{"formula": "rhombohedral AgNiSe2", "sg": "#166", "xc": "r²SCAN with spin–orbit coupling", "magnetic anisotropy constant [MJ/m³]": -0.34, "magnetic anisotropy energy [meV per magnetic atom]": -0.15}
{"formula": "rhombohedral Bi2MnO6Ti", "sg": "#146", "xc": "r²SCAN+U", "rms displacement along one axis at 298 K (Bi) [Å]": 0.093, "rms displacement along one axis at 298 K (Mn) [Å]": 0.090, "rms displacement along one axis at 298 K (Ti) [Å]": 0.080, "rms displacement along one axis at 298 K (O) [Å]": 0.099}
{"formula": "Fd-3m NdPt2(100) on Fdd2 Ba3P4(110)", "xc": "r²SCAN+rVV10", "interface dipole [eV]": 0.44}
{"formula": "tetragonal Ge4IrLa2Rh3", "sg": "#115", "case": "recoil-free γ-ray resonance absorption by iridium-193", "xc": "r2SCAN meta-GGA", "quadrupole splitting (Ir) [mm/s]": 0.83, "field gradient Vzz (Ir) [×10²¹ V/m²]": 5.37, "field gradient's asymmetry (Ir)": 0.00}
{"formula": "CuAu-type IrNb", "xc": "r2SCAN meta-GGA", "field gradient Vzz (Ir) [×10²¹ V/m²]": 7.12, "field gradient's asymmetry (Ir)": 0.00}
{"formula": "orthorhombic FeMo2W", "sg": "#35", "xc": "r²SCAN with spin–orbit coupling", "magnetic anisotropy constant [MJ/m³]": 0.45, "magnetic anisotropy energy [meV per magnetic atom]": 0.17}
{"formula": "tetragonal AgTi2", "sg": "#139", "xc": "r²SCAN0", "formation energy [eV per atom]": 0.03, "measured": "formation enthalpy = -6.901 kJ/mol, or -0.02384 eV/atom (powder, direct synthesis calorimetry)"}
{"formula": "Ni14RuCu", "sg": "Amm2", "xc": "r²SCAN with spin–orbit coupling", "orbital moments (spins along a, Ru) [μB]": 0.050, "orbital moments (spins along b, Ru) [μB]": 0.040}